Computed values

crystal  symmetry  case  expt.  theory  remark  calculated E<sub>gap</sub> [eV]
Au2Zn  C2/m  -  -  r2SCAN  -  0.00
quaternary Heusler MnCoNiSn  F-43m  biaxial ε<sub>∥</sub> = -0.5%, (001) plane  -  PBEsol  -  0.00
PbNb<sub>2</sub>O<sub>6</sub>  C2/m  -  -  ωB97X  -  8.70
YB<sub>6</sub>  Pm-3m  -  -  HSE06+SOC  -  0.00
Ta2W2S7Se  P3m1  -  -  HSE06+D3(BJ)  -  0.00
InCu  P63/mmc  at 5 GPa  -  LDA  -  0.00
hexagonal perovskite Ba<sub>5</sub>Ta<sub>4</sub>O<sub>15</sub>  -  biaxial ε<sub>∥</sub> = +2%, (0001) plane  Ba5Ta4O15 (P-3m1): band gap = 4.06 eV (undoped)  HSE06  -  4.40
AgIn<sub>3</sub>P<sub>2</sub>Te<sub>2</sub>  P-4m2  -  -  PBEsol  -  0.00
ScSnIO6  P312  +1.2% biaxial strain in the (0001) plane  -  HISS  -  2.60
Ag<sub>3</sub>AuSe<sub>2</sub>  R-3c  at the lattice parameters of Na<sub>3</sub>AuSe<sub>2</sub>  unstrained Ag3AuSe2 (I4132): band gap = 0.9 eV (powder, diffuse reflectance)  HSE06  -  1.77
Hg<sub>2</sub>Zn<sub>2</sub>Se<sub>3</sub>Te  C2  -  -  PBEsol  -  0.00
ScAs<sub>3</sub>Se<sub>6</sub>  R3m  -  -  HSE06+D3(BJ)  -  1.03
Pb6CdSTe6  R3m  -  -  HSE06  -  0.95
V<sub>3</sub>Zn<sub>6</sub>Al<sub>2</sub>Ga  C2/m  biaxial ε<sub>∥</sub> = -1.5%, (001) plane  -  optB86b-vdW  -  0.00
BaCa<sub>4</sub>O<sub>5</sub>  C2/m  -  -  HSE06  -  4.62
La<sub>2</sub>GaSn  Amm2  -  -  r2SCAN  -  0.00
Cd<sub>6</sub>S<sub>4</sub>SeTe  P3m1  -  -  r²SCAN+D4  -  0.22
ZrNbAl6  C2/m  -  -  HSE06  -  0.00
K<sub>2</sub>PdO<sub>3</sub>  C2/m  -  -  HSE06  -  2.20
Ga<sub>3</sub>BSb<sub>4</sub>  P-4m2  -  -  r²SCAN+D3(BJ)  doubtful: the gap is so narrow that the bands may be crossed or inverted  0.12
Mg<sub>2</sub>Zn<sub>3</sub>SSe<sub>4</sub>  R3m  biaxial ε<sub>∥</sub> = +0.8%, (10-10) plane  -  PBE0  -  3.21
Ru<sub>4</sub>NiAu  P4/mmm  -  -  r²SCAN+rVV10  -  0.00
SrHfO<sub>3</sub>  Imma  -  SrHfO3 (cubic perovskite, Pm-3m): band gap = 6.1 eV  HSE06  -  5.64
VIr<sub>2</sub>Rh  P4/mmm  biaxial ε<sub>∥</sub> = -1%, (110) plane  -  BEEF-vdW  -  0.00